Computed values

Task: estimate the r2SCAN result for Pd₂PtC₂ (palladium platinum carbide) in C2, no. 5 (-3% biaxial strain in the (010) plane).
Answer: electronic DOS in a window of about ±0.2 eV centered on the Fermi energy 0.393 states/eV per atom, E_strained − E_unstrained 13.05 meV/atom and mean in-plane stress σ_∥ (positive = tensile) -6.040 GPa

Task: estimate the PBEsol result for NbCr₃C₄ (niobium chromium carbide) in Pm3̄m, no. 221 (-2% biaxial strain in the (001) plane).
Answer: electronic DOS in a window of about ±0.2 eV centered on the Fermi energy 0.932 states/eV per atom, spin polarization around the Fermi energy 37.20 %, largest local spin magnetic moment μ_spin 0.844 μB, spin-orbit-induced magnetic anisotropy energy (positive for an easy axis) 0.001 meV/atom, volumetric magnetocrystalline anisotropy K_mc (positive for easy axis, negative for easy plane) 0.027 MJ/m³ and orbital magnetic moment of the most magnetic element -0.009 μB

Task: estimate the r2SCAN+SOC result for Nb6Mg3Ag in Amm2.
Answer: electronic DOS in a window of about ±0.2 eV centered on the Fermi energy 0.718 states/eV per atom

Task: estimate the MVS result for Pd₃Cu₃Au₂ intermetallic in Cmmm, no. 65 (-1% biaxial strain in the (001) plane).
Answer: electronic DOS in a window of about ±0.2 eV centered on the Fermi energy 0.357 states/eV per atom

Task: estimate the PBEsol result for InGa₂P₂Sb in Imm2, no. 44.
Answer: electronic DOS in a window of about ±0.2 eV centered on the Fermi energy 0.018 states/eV per atom

Q: What does r2SCAN give for TiAlMo₅ intermetallic in Fmm2, no. 42 (at 1.5 GPa)?
A: The electronic DOS in a window of about ±0.2 eV centered on the Fermi energy is 0.668 states/eV per atom.

Q: What does revTPSS give for Mg₃Pd₄Hg₂ intermetallic in P3̄m1, no. 164?
A: The electronic DOS in a window of about ±0.2 eV centered on the Fermi energy is 0.354 states/eV per atom.

Task: estimate the LDA (VWN) result for TiIr₂Ge (titanium iridium germanide) in Fm3̄m, no. 225 (on the lattice of FeIr2Ge).
Answer: electronic DOS in a window of about ±0.2 eV centered on the Fermi energy 1.621 states/eV per atom and mean magnitude of the group velocity on the Fermi surface 2.079 10⁵ m/s

Q: What does optB88-vdW give for Ru₅CoNi₂ intermetallic in I4/mmm, no. 139 (at 8 GPa)?
A: The electronic DOS in a window of about ±0.2 eV centered on the Fermi energy is 1.172 states/eV per atom, the spin polarization around the Fermi energy is -4.56 % and the largest local spin magnetic moment μ_spin is 1.068 μB.

Task: estimate the vdW-DF2 result for tetragonal Heusler Rh₂CoSb.
Answer: electronic DOS in a window of about ±0.2 eV centered on the Fermi energy 0.429 states/eV per atom, mean magnitude of the group velocity on the Fermi surface 4.519 10⁵ m/s, spin polarization around the Fermi energy -0.08 %, largest local spin magnetic moment μ_spin 1.505 μB, spin-orbit-induced magnetic anisotropy energy (positive for an easy axis) 0.133 meV/atom and volumetric magnetocrystalline anisotropy K_mc (positive for easy axis, negative for easy plane) 1.498 MJ/m³
In experiments on it, the ordered moment is 1.95 μB (single crystal, for Co, 25 K, XMCD sum rules).

Task: estimate the PBEsol result for Ta3Os in Pm-3n (+1.5% uniaxial strain along [110]).
Answer: electronic DOS in a window of about ±0.2 eV centered on the Fermi energy 0.582 states/eV per atom, E_strained − E_unstrained 3.030 meV/atom and uniaxial stress σ (positive in tension) 3.876 GPa

Q: What does PBEsol give for PtFe₄Ni₃ intermetallic in C2, no. 5 (+4.5% uniaxial strain along [100])?
A: The electronic DOS in a window of about ±0.2 eV centered on the Fermi energy is 0.999 states/eV per atom, the spin polarization around the Fermi energy is -55.67 %, the largest local spin magnetic moment μ_spin is 2.713 μB, the E_strained − E_unstrained is 16.16 meV/atom and the uniaxial stress σ (positive in tension) is 8.823 GPa.